When monoclinic GaAlB2N4 (space group Pm) is calculated with LAK, the atomic volume is 8 Å³ per atom.
We ran PBEsol on HSE06 bands with spin–orbit coupling on WZ AlAs (uniaxially strained by -3.6% along [0001]) (remark: doubtful) and found that its hole mobility parallel to the applied stress at room temperature is 736.2 cm²/Vs and its mean hole mobility transverse to the applied stress at room temperature is 195.1 cm²/Vs. Measurements on unstrained AlAs (F-43m) find a hole mobility of 100 cm²/(V s) (approximate).
We ran DFT-r2SCAN on tetragonal Hg2SnSiAs4 (space group I-4) (+1% (001) biaxial strain) and found that its atomic volume is 26 Å³ per atom.
We ran DFT-r2SCAN on triclinic Zn3CdSSe2Te (space group P1) (remark: without LO-TO splitting) and found that its highest phonon wavenumber at q = 0 (without LO–TO splitting) is 288 cm^-1.
We ran DFT-PBEsol on rhombohedral MgCr2SnO6 (space group R3) and found that its atomic volume is 10 Å³ per atom.
We ran DFT-PBEsol on rhombohedral Mg2Pb3S3Se2 (space group R-3m) (biaxially strained by +2% in the (10-10) plane, cell otherwise fixed) and found that its lowest optical phonon frequency at Γ (imaginary shown as negative) is 31.77 cm^-1.
We ran mBEEF on cubic VSi2 (space group Fm-3m) and found that its atomic volume is 15 Å³ per atom. In experiments on VSi2 (P6422), the volume is 12.82 Å³/atom (diffraction).
When trigonal ZrTiSnSe6 (space group P3m1) is calculated with LDA (VWN), the DOS near EF (about ±0.2 eV) is 0.144 states/eV per atom.
We ran LC-ωPBE+SOC on rhombohedral In2Al5Sb4As3 (space group R3m) (at 1 GPa) and found that its atomic volume is 26 Å³ per atom.
When tetragonal ordered Mg0.75Zn0.25S (space group I-42m) (keeping the Mg3ZnSe4 lattice) is calculated with DFT-HSE06, the theoretical smallest valence-to-conduction band gap at the same k-point is 3.474 eV.
When tetragonal AgCd2AlSe4 (space group I-42m) is calculated with PET-OMAD-S (machine-learned potential), the lowest optical phonon frequency at Γ (imaginary shown as negative) is 38.10 cm^-1, the mean κ_lat (T = 300 K) is 2.580 W/(m·K), the lattice thermal conductivity perpendicular to the c axis at room temperature is 2.621 W/(m·K), the phonon thermal conductivity along the c-axis at room temperature is 2.498 W/(m·K) and the isotropic average of the lattice thermal conductivity tensor at room temperature in the absence of isotopic disorder is 2.598 W/(m·K).
We ran SevenNet-0 (machine-learned potential) on rhombohedral RbOsF6 (space group R-3) and found that its second-order elastic constant C44 is 1.94 GPa, its Poisson's ratio (Hill) is 0.344, its longitudinal acoustic velocity (polycrystalline average) is 2.029 km s⁻¹, its transverse elastic wave velocity in the polycrystal is 0.990 km s⁻¹ and its Debye temperature from elastic constants is 128.3 K.